First-principles data

In experiments on GaTe (P63/mmc), the smallest direct gap is 1.45 eV (film, optical transmission). Within HSE06+D3(BJ), beta-gallium telluride is found to have a calculated minimum direct band gap of 1.202 eV.
Ga1 Na2 Se6 Tl1 (Cm) was studied in HISS, where its calculated minimum direct band gap equals 1.110 eV.
In the lab, unstrained GaN (2H, P63mc) shows a band gap of 3.4 eV. Within rSCAN, rock-salt GaN (Fm-3m) (+2% uniaxial strain along [001]) is found to have a calculated minimum direct band gap of 2.965 eV.
As1 Ga1 O3 (R3m) was studied in HSE06, where its calculated minimum direct band gap equals 5.336 eV and its hole effective mass (harmonic mean over directions) equals 1.942 m0.
Lu1 Na3 O3 (Pm-3m) was studied in r²SCAN0, where its calculated minimum direct band gap equals 4.041 eV.
Cu1 Na1 S1 (P63/mmc) was studied in r2SCAN, where its calculated minimum direct band gap equals 0.756 eV.
In the lab, BaTa2O6 (tetragonal, P4/mbm) shows a band gap of 3.8 eV. BaTa2O6 (P4/mmm) was studied in GAM, where its calculated minimum direct band gap equals 2.546 eV.
Within HSEsol, Cd2 Mg1 S6 Zn3 (P1) is found to have a calculated minimum direct band gap of 2.841 eV.
Within HISS+SOC, Na1 O9 Rb2 Ta3 (P-3m1) (on the lattice of K2NaTa3O9) is found to have a calculated minimum direct band gap of 4.596 eV.
Within HSE06+D3(BJ), As1 Hg2 I2 (P-1) (at 4 GPa) is found to have a calculated minimum direct band gap of 1.988 eV.
P1 Rb1 S1 Se2 (Immm) was studied in r2SCAN, where its calculated minimum direct band gap equals 1.503 eV.
Experimentally, unstrained SrTiO3 (perovskite, I4/mcm) has a band gap of 3.26 eV (single crystal, 3 K, optical absorption). tetragonal STO (+2.4% shear strain between [110] and [001]) was studied in PBEsol, where its calculated minimum direct band gap equals 1.950 eV.